Task: estimate the r²SCAN result for Lu3BBi (Pm-3m).
Answer: density 10.58 g/cm³, cohesive energy 4.84 eV/atom and states at Fermi level 0.47 per eV per atom

Q: What does r²SCAN give for La$_2$Co$_2$PdP$_4$ (No. 115)?
A: The energy of formation is -1.05 eV per atom.

Task: estimate the r2SCAN+rVV10 result for TiPO$_3$F$_3$ (No. 2).
Answer: volume 13.0 Å³ per atom

Task: estimate the r²SCAN result for Nb$_5$Al$_3$B (No. 193).
Answer: net moment 0.00 μB per atom

Q: What does r²SCAN give for Ba$_2$MgIrO$_6$ (No. 225)?
A: The density is 7.38 g/cm³ and the cohesive energy is 5.31 eV/atom.

Task: estimate the r2SCAN+rVV10 result for SrHgCdF$_6$ (No. 44).
Answer: energy of formation -2.81 eV per atom

Task: estimate the r²SCAN result for Sr$_3$MgNb$_2$O$_9$ (No. 165).
Answer: energy of formation -3.22 eV per atom

Q: What does PBE give for RbLuO2 (P63/mmc)?
A: The volume is 16.7 Å³ per atom.
As measured, RbLuO2 (R-3m) has a volume of 15.98 Å³/atom (diffraction).

Q: What does HSE06 give for ordered TlIn$_{0.5}$Ga$_{0.5}$Se$_2$ (No. 121)?
A: The calculated band gap is 1.04 eV.

Task: estimate the PBE result for Y$_2$ScIn$_3$ (No. 123).
Answer: shear modulus 24 GPa and Young's modulus 64 GPa

Q: What does r2SCAN+rVV10 give for U$_2$O$_3$Cl$_4$ (No. 10)?
A: The density is 5.07 g/cm³, the energy above competing phases is 10 meV/atom and the cohesive energy is 5.61 eV/atom.

Task: estimate the an optimally tuned hybrid (PBE-based) result for monticellite (CaMgSiO$_4$).
Answer: calculated excess of the least direct gap over the band gap, by the optimally tuned hybrid 0.00 eV, tuned share of exact exchange at short range 35.5 % and spread of the Wannier function that it's tuned on 1.13 Å²

Q: What does PBE give for L10 TiIr?
A: The net moment is 0.00 μB per atom.

Q: What does PBE give for Mo$_3$NiB$_3$ (No. 63)?
A: The energy of formation is -0.50 eV per atom.

Q: What does r2SCAN+U give for MnMo$_2$O$_4$ (No. 10)?
A: The energy of formation is -1.83 eV per atom.

Task: estimate the r2SCAN+rVV10 result for CoS (No. 216).
Answer: net moment 1.50 μB per atom